Crystal  Symmetry  System  lab value  Method  Remark  Result
GeAsSe  -  neutral arsenic-on-germanium antisite defect (site 1 of 2) in a sheet, 24 atoms/cell  -  DFT-HSE06  -  calculated widest gap near the Fermi level 1.510 eV; calculated gap between filled and empty levels 0.583 eV; largest spin moment on one atom 0.119 μB
2H epsilon-GaSe  -  -  band gap = 2.0 eV (300 K)  HSE06@PBE  -  calculated widest gap near the Fermi level 1.497 eV; calculated gap between filled and empty levels 1.497 eV
alpha-cristobalite-like CO2  -  -  -  DFT-HSE06  -  calculated widest gap near the Fermi level 8.878 eV; calculated gap between filled and empty levels 8.878 eV
rhombohedral ordered InAl0.5Ga0.5O3  R3  neutral gallium monovacancy, 40 atoms/cell  -  DFT-PBE  -  calculated widest gap near the Fermi level 1.850 eV; calculated gap between filled and empty levels 0.000 eV
quartz (SiO2)  P3_221  -  band gap = 9.0 eV (quartz, approximate)  HSE06@PBE  -  calculated widest gap near the Fermi level 7.676 eV; calculated gap between filled and empty levels 7.676 eV
monoclinic ordered Ga0.6Al0.4As  Cm  substitutional bismuth impurity at the arsenic site (site 4 of 5), substitution level 1/15  Ga0.6Al0.4As (alloy, F-43m): band gap = 1.92 eV (film, 296 K, band-edge photoluminescence peak energy, composition by AES)  HSEsol  -  calculated widest gap near the Fermi level 0.995 eV; calculated gap between filled and empty levels 0.995 eV
rhombohedral Zn3InAlO6  R3m  neutral oxygen self-interstitial, 33 atoms/cell  -  PBEsol+D3(BJ)  -  calculated widest gap near the Fermi level 1.030 eV; calculated gap between filled and empty levels 1.030 eV
orthorhombic Bi2Se3  Pnma  substitutional chromium impurity at the bismuth site (site 1 of 2), 6.25% Cr-doped  undoped Bi2Se3 (R-3m): optical gap = 0.29 eV (295 K, onset of interband absorption in infrared transmittance)  r²SCAN+rVV10  -  calculated widest gap near the Fermi level 0.837 eV; calculated gap between filled and empty levels 0.837 eV
triclinic ordered Cs0.5K0.5AsF6  P-1  substitutional silicon impurity at the arsenic site, 25% Si-doped  -  PBE0@PBE  -  calculated widest gap near the Fermi level 6.606 eV; calculated gap between filled and empty levels 1.849 eV; net spin moment of the cell 1 μB; largest spin moment on one atom 0.137 μB
WMoSe4  Pmma  P substituting for Se (next to 2 Mo and 1 W), 1 in 16  Mo0.5W0.5Se2 (monolayer, P63/mmc): optical gap = 1.63 eV (monolayer, 12 K, photoluminescence)  GFN1-xTB (tight binding)  -  calculated widest gap near the Fermi level 0.607 eV; calculated gap between filled and empty levels 0.000 eV
rhombohedral ordered YSc0.5Ga0.5N2  R3m  -  -  r²SCAN+D3(BJ)  -  calculated widest gap near the Fermi level 0.955 eV; calculated gap between filled and empty levels 0.955 eV
Sr2NiTeO6  I4/m  K substituting for Sr, 1 in 10  undoped Sr2NiTeO6 (C2/m): band gap = 3.71 eV (powder, 298 K, diffuse reflectance)  r²SCAN+rVV10  not the ground state; doubtful: the moment doesn't fit the electron count, so bands are partly filled on this k-mesh  calculated widest gap near the Fermi level 1.530 eV; calculated gap between filled and empty levels 0.000 eV
tetragonal Cu2ZnSnSe4  I-42m  -  Cu2ZnSnSe4 (I-4): band gap = 1.0 eV  mBJ  -  calculated widest gap near the Fermi level 0.590 eV; calculated gap between filled and empty levels 0.192 eV
monoclinic La3YO6  Pm  substitutional fluorine impurity at the oxygen site (site 1 of 6), 8.33% F-doped  -  DFT-PBEsol  -  calculated widest gap near the Fermi level 3.628 eV; calculated gap between filled and empty levels 0.000 eV
Zn4S3Se  P3m1  neutral S vacancy (site 3 of 3), 32-atom cell  -  PBEsol+D3  -  calculated widest gap near the Fermi level 1.143 eV; calculated gap between filled and empty levels 1.143 eV
elpasolite Cs2AgBiBr6  -  substitutional sodium impurity at the silver site, substitution level 1/4  undoped Cs2AgBiBr6 (double perovskite, Fm-3m): band gap = 2.19 eV  DFT-r2SCAN  doubtful  calculated widest gap near the Fermi level 1.554 eV
orthorhombic ordered In0.5Al0.5P0.75As0.25  Pmm2  substitutional zinc impurity at the aluminum site (next to 4 P), substitution level 1/8  -  vdW-DF-cx  -  calculated widest gap near the Fermi level 1.376 eV; calculated gap between filled and empty levels 0.000 eV
half-Heusler ScNiSb  F-43m  substitutional cobalt impurity at the nickel site, substitution level 1/8  undoped ScNiSb (F-43m): band gap = 0.38 eV (Arrhenius fit of resistivity)  mBJ  -  calculated widest gap near the Fermi level 0.270 eV; calculated gap between filled and empty levels 0.000 eV
rutile GeO2  P42/mnm  -  band gap = 4.68 eV (rutile, 10 K, optical absorption)  rSCAN  -  calculated widest gap near the Fermi level 1.735 eV; calculated gap between filled and empty levels 1.735 eV
rhombohedral TiSi4C5  R3m  neutral silicon monovacancy (site 1 of 4), 40 atoms/cell  -  HSEsol  -  calculated widest gap near the Fermi level 1.316 eV; calculated gap between filled and empty levels 1.316 eV
trigonal Ga5InAs6  P3m1  neutral indium-on-gallium antisite defect (site 3 of 5), 36 atoms/cell  -  DFT-r2SCAN  -  calculated widest gap near the Fermi level 0.492 eV; calculated gap between filled and empty levels 0.492 eV
tetragonal ordered Hf0.5Zr0.5SiO4  I-4m2  -  -  DFT-HSE06  -  calculated widest gap near the Fermi level 6.477 eV; calculated gap between filled and empty levels 6.477 eV
ZrSi5N8  I-4  neutral N interstitial, 28-atom cell  -  HSE06@PBE  -  calculated widest gap near the Fermi level 1.719 eV; calculated gap between filled and empty levels 1.442 eV; net spin moment of the cell 1 μB; largest spin moment on one atom 0.151 μB
marcasite-type OsP2  -  -  optical gap = 1.2 eV (ceramic, 298 K, approximate, sintered sample, diffuse reflectance)  PBE0  -  calculated widest gap near the Fermi level 2.170 eV; calculated gap between filled and empty levels 2.170 eV